{"formula": "Cs₂NaCrAs₂", "sg": "Ibam, no. 72", "xc": "r²SCAN+rVV10", "volume [Å³ per atom]": 30}
{"formula": "Ba₃Rh₄Sn₄", "sg": "I-43m, no. 217", "xc": "r²SCAN", "volume [Å³ per atom]": 26}
{"formula": "KZnPuBr₆", "sg": "P-31c, no. 163", "xc": "r²SCAN+U", "volume [Å³ per atom]": 35}
{"formula": "Tl₆Se₂IBr₂", "sg": "C2/m, no. 12", "xc": "r²SCAN+rVV10", "volume [Å³ per atom]": 33}
{"formula": "Lu₁₅ScO₂₄", "sg": "C2, no. 5", "xc": "r²SCAN", "volume [Å³ per atom]": 14}
{"formula": "SrPt₂Al", "sg": "R-3m, no. 166", "xc": "r²SCAN", "volume [Å³ per atom]": 19}
{"formula": "HfTa3C2", "sg": "P-3m1", "xc": "r²SCAN", "volume [Å³ per atom]": 14}
{"formula": "In12Ga6Ge", "sg": "R-3", "xc": "r²SCAN", "volume [Å³ per atom]": 25}
{"formula": "Ca₃Al₂Si₂", "sg": "Immm, no. 71", "xc": "r²SCAN", "volume [Å³ per atom]": 24, "measured": "volume = 23.85 Å³/atom (diffraction)"}
{"formula": "RbCeGeS₄", "sg": "P2₁/m, no. 11", "xc": "r²SCAN+rVV10", "volume [Å³ per atom]": 27}
{"formula": "Y6Pt2Sn", "sg": "Immm", "xc": "r²SCAN", "volume [Å³ per atom]": 27}
{"formula": "MgV2Pd9", "sg": "P4/mmm", "xc": "r²SCAN", "volume [Å³ per atom]": 15}